Calculated properties

Calculations on monoclinic CdCl2O2Pb2 [C2/m] with r²SCAN+rVV10 yield an a-axis lattice constant of 12.33 Å, a cell length b of 3.814 Å, a unit cell dimension c of 7.674 Å, a ρ of 6.957 g/cc, a ⟨dNN⟩ of 2.367 Å and an angle between the a and c axes of the conventional cell of 123.6 °. In experiments on it, a = 12.392, b = 3.804, c = 7.658 Å (on the paper's own axes).
Calculations on C-site P (next to 3 Nb and 1 Si) in trigonal C5Nb2Si2Zr [P3m1] (1 out of 20) with DFT (r2SCAN) yield an a-axis lattice constant of 3.306 Å, a unit cell dimension c of 14.10 Å, a ⟨dNN⟩ (dopant site, 4-fold coordination) of 2.349 Å and a relative change in volume per atom of 2.227 %.
Calculations on triclinic Hf5S4Se6 [P-1] with r²SCAN+D3(BJ) yield an a-axis lattice constant of 3.698 Å, a cell length b of 7.143 Å and a unit cell dimension c of 14.12 Å.
Calculations on tetragonal Mo2Si [I4/mcm] with DFT (r2SCAN) yield an a-axis lattice constant of 5.931 Å and a unit cell dimension c of 4.921 Å.
With r²SCAN+rVV10, we obtain for Ge-site Pb in monoclinic GeS7Sb4 [P21/m] (1 out of 4) an a-axis lattice constant of 11.31 Å, a cell length b of 3.832 Å, a unit cell dimension c of 14.07 Å, a ⟨dNN⟩ (dopant site, 3-fold coordination) of 2.872 Å and a relative change in volume per atom of 0.955 %.
With DFT (PBEsol), we obtain for Sn2SiGe2 [P1] an a-axis lattice constant of 4.209 Å, a cell length b of 5.970 Å and a unit cell dimension c of 11.17 Å.
Calculations on Cd substituting for W in WB [C2/c] (1 in 14) with DFT (r2SCAN) yield an a-axis lattice constant of 3.195 Å, a cell length b of 8.504 Å, a unit cell dimension c of 3.089 Å, a ⟨dNN⟩ (dopant site, 7-fold coordination) of 2.452 Å and a relative change in volume per atom of 1.409 %.
Calculations on Ag-site Mg (4-fold site) in orthorhombic Ag3Bi4InSr2 [C222] (1 out of 9) with DFT (PBEsol) yield an a-axis lattice constant of 7.040 Å, a cell length b of 7.080 Å, a unit cell dimension c of 11.75 Å, a ⟨dNN⟩ (dopant site, 4-fold coordination) of 2.968 Å and a relative change in volume per atom of 1.231 %.
With hybrid DFT (HSE06), we obtain for YScO3 [R3] an a-axis lattice constant of 5.647 Å and a unit cell dimension c of 14.73 Å.
With DFT (r2SCAN), we obtain for Ca substituting for Ba (10-fold site) in Ba3SiO5 [I4/mcm] (1 in 12) an a-axis lattice constant of 7.360 Å, a unit cell dimension c of 11.12 Å and a relative change in volume per atom of 0.272 %.
With DFT (r2SCAN), we obtain for tetragonal AgSr5Zn4 [P4/mmm] an a-axis lattice constant of 3.851 Å, a unit cell dimension c of 19.78 Å, a ρ of 4.570 g/cc, a ⟨dNN⟩ of 3.362 Å and a minimum nearest-neighbour distance of 3.358 Å.
With hybrid DFT (HSE06), we obtain for KCd2F5 [Immm] an a-axis lattice constant of 3.531 Å, a cell length b of 5.706 Å, a unit cell dimension c of 11.91 Å, a ρ of 4.968 g/cc, a ⟨dNN⟩ of 2.329 Å and a minimum nearest-neighbour distance of 2.180 Å.